DFT results

When Zr2V2Ge3 (C2/m) is calculated with PBEsol, the mean atomic volume is 16.6 Å3/atom.
We ran PBEsol on CoIr2Si4 (C2/m, no. 12) and found that its formation energy is -0.56 eV/atom.
We ran PET-MAD-S 1.6 (machine-learned potential) on C6VZr5 (C2/m, no. 12) (remark: without LO-TO splitting) and found that its ω_max(Γ) is 680 1/cm.
When AlInO6Si2 (P312, no. 149) is calculated with r2SCAN+D3(BJ), the mean atomic volume is 12.6 Å3/atom.
When FeMnNi4Pd2 (P4/mmm, no. 123) (ε_biax = +1% in the (001) plane, all other strains zero) is calculated with optB88-vdW, the magnetic moment per atom is 1.21 μ_B/atom.
We ran LDA on MgO2Zn (Pmmn, no. 59) and found that its calculated minimum direct band gap is 2.885 eV. In experiments on MgO2Zn (alloy, P63mc), the band gap is 4.5 eV (film).
We ran PET-OMat-S (machine-learned potential) on GeNi3S4 (Pc, no. 7) and found that its bulk modulus K is 65 GPa.
When BeCu2GeS4 (I-4, no. 82) (-1.5% (001) biaxial strain) is calculated with rev-vdW-DF2, the median of the optical transition energies is 4.638 eV, the strain energy Es is 2.892 meV per atom and the mean in-plane normal stress in the tension-positive convention is -1.767 GPa.
When BiLaO6Zn2 (R-3, no. 148) is calculated with MACE-MPA-0+D3(BJ) (machine-learned potential), the mean atomic volume is 14.5 Å3/atom.
When CdBH5 (C2/c) (-1.5% biaxial strain in the (001) plane) is calculated with HSE06, the calculated band gap Eg is 3.53 eV.
We ran PBEsol on AlAs2Ga4P3 (Imm2, no. 44) and found that its aggregate compressional wave velocity VP is 5.750 km/s, its shear sound speed (polycrystalline) is 3.326 km/s and its elastic-constant Debye temperature TD is 397.3 K.
We ran r2SCAN on C5CrMo2Zr2 (R3m, no. 160) (uniaxially strained by -2% along [0001]) and found that its DOS spin polarization near EF is -1.20 %, its maximum local spin moment is 2.162 μ_B, its strain energy Es is 5.622 meV per atom and its stress along the uniaxial loading direction (positive for tension) is -8.225 GPa.
When B4La2Ni4Rh (Fmmm, no. 69) is calculated with PBEsol+DMFT, the max. long-lived d moment (PM state) is 0.071 μ_B, the highest instantaneous on-site magnetic moment of the d electrons is 1.253 μ_B and the mass enhancement m*/m is 1.144.
When Ga6MnRh5 (Immm, no. 71) is calculated with HSE06 (remark: doubtful: it includes the strain energy of another functional's geometry), the formation energy is -0.65 eV/atom.
We ran PBEsol on V4MnIr5 (P4/mmm) and found that its near-Fermi-level density of states (DOS, window half-width ≈ 0.2 eV) is 1.062 states/eV per atom, its DOS spin polarization near EF is 1.85 % and its maximum local spin moment is 1.083 μ_B.
We ran PET-OMat-S (machine-learned potential) on Al2CNTa4 (P-31m, no. 162) and found that its shear sound speed (polycrystalline) is 2.876 km/s and its elastic-constant Debye temperature TD is 392.4 K.